Simulation summary

| compound | symmetry | system | functional | result | experiment |
|---|---|---|---|---|---|
| monoclinic diarsenic triselenide | - | -2% [001] uniaxial strain | HSE06+D3(BJ) | calculated minimum direct energy gap 1.997 eV; energy relative to the unstrained structure 3.091 meV per atom; applied uniaxial stress (σ > 0 for tension) -2.071 GPa | unstrained As2Se3 (phase not stated): smallest direct gap 2.2 eV (single crystal, optical absorption and photoconduction) |
| beta-Ga2O3 | C2/m | - | r²SCANh | calculated minimum direct energy gap 3.967 eV | smallest direct gap 4.76 eV (β, monoclinic) |
| tetragonal ordered Ga$_{0.5}$Al$_{0.5}$N | P4/nmm, #129 | [110], [001] shear strain component = +4.5% | mBJ | calculated minimum direct energy gap 3.546 eV | - |
| cubic PtSiTi | F$\bar{4}$3m, #216 | under biaxial strain of -0.5% in the (001) plane | GW (G0W0@r²SCAN) | calculated minimum direct energy gap 2.351 eV | - |
| double perovskite barium lutetium tantalate | - | - | HISS+SOC | calculated minimum direct energy gap 5.823 eV | - |
| Rb2AuCuSe2 | C2/m | - | hybrid DFT (HSE06) | calculated minimum direct energy gap 2.433 eV | - |
| orthorhombic BeHgS$_{3}$Zn | Imm2, #44 | - | LAK | calculated minimum direct energy gap 2.061 eV | - |
| trigonal Al$_{4}$AsP$_{2}$Sb | P3m1, #156 | constrained to the Ga$_{4}$P$_{2}$AsSb lattice | M06-2X | calculated minimum direct energy gap 3.187 eV | - |
| trigonal BiCl$_{6}$MgTl | P312, #149 | under biaxial strain of +2.4% in the (11$\bar{2}$0) plane | hybrid DFT (HSE06) | calculated minimum direct energy gap 4.619 eV; energy relative to the unstrained structure 2.408 meV per atom; average in-plane normal stress (+ tensile, − compressive) 0.496 GPa | - |
| rhombohedral InSe$_{2}$Y | R$\bar{3}$m, #166 | - | hybrid DFT (HSE06) | calculated minimum direct energy gap 2.114 eV | - |
| rhombohedral ordered Sc$_{0.6}$Al$_{0.4}$N | R$\bar{3}$m, #166 | +3% biaxial strain in (0001), no Poisson relaxation | hybrid DFT (HSE06) | calculated minimum direct energy gap 2.920 eV; energy relative to the unstrained structure 32.46 meV per atom; average in-plane normal stress (+ tensile, − compressive) 16.18 GPa | - |
| cubic O$_{8}$PbSr$_{6}$ | Fm$\bar{3}$m, #225 | - | r²SCANh | calculated minimum direct energy gap 2.886 eV | - |
| monoclinic GeK$_{3}$Se$_{3}$ | C2/m, #12 | - | hybrid DFT (HSE06) | calculated minimum direct energy gap 2.858 eV | - |
| Cd2SiO4 | C2/m | - | DFT (LDA) | calculated minimum direct energy gap 1.050 eV | - |
| orthorhombic ordered Mg$_{0.5}$Zn$_{0.5}$O | Pmn2$_{1}$, #31 | - | TPSS | calculated minimum direct energy gap 1.825 eV | Mg0.5Zn0.5O (alloy, P63mc): band gap 4.5 eV (film) |
| tetragonal ordered Mg$_{0.5}$Hg$_{0.5}$Te | I$\bar{4}$2d, #122 | pressurized to 1 GPa | DD-RSH-CAM | calculated minimum direct energy gap 1.839 eV | - |
| monoclinic Be$_{2}$Ge$_{2}$P$_{3}$Sb | C2, #5 | constrained to the Be$_{2}$Ge$_{2}$P$_{3}$As lattice | DFT-PBEsol | calculated minimum direct energy gap 0.560 eV | - |
| trigonal HfSSe$_{5}$Sn$_{2}$ | P3m1, #156 | - | DD-PBE0 | calculated minimum direct energy gap 1.599 eV | - |
| tetragonal AsKNa$_{2}$O$_{4}$ | I$\bar{4}$2m, #121 | - | hybrid DFT (HSE06) | calculated minimum direct energy gap 5.671 eV | - |
| Al8P5Sb3 | Pm | +1.5% biaxial strain in the (010) plane | PBEsol+D3 | calculated minimum direct energy gap 0.382 eV | - |
| Ba2SrSeO6 | Fm-3m | - | r²SCAN+D3(BJ)-ATM | calculated minimum direct energy gap 3.465 eV | - |
| CdHg2S2Se | C2 | - | HLE17 | calculated minimum direct energy gap 1.368 eV | - |
| monoclinic CdHg$_{2}$MgS$_{4}$ | Cm, #8 | - | DFT (LDA) | calculated minimum direct energy gap 0.520 eV | - |
| monoclinic Pb$_{4}$SSe$_{2}$Te | Cm, #8 | - | r²SCAN+SOC | calculated minimum direct energy gap 0.192 eV | - |